Calculated properties

We ran PBEsol on α-CdP2 and found that its volume per atom is 22.9 Å³/atom. In the lab, it shows a volume of 23.07 Å³/atom (diffraction).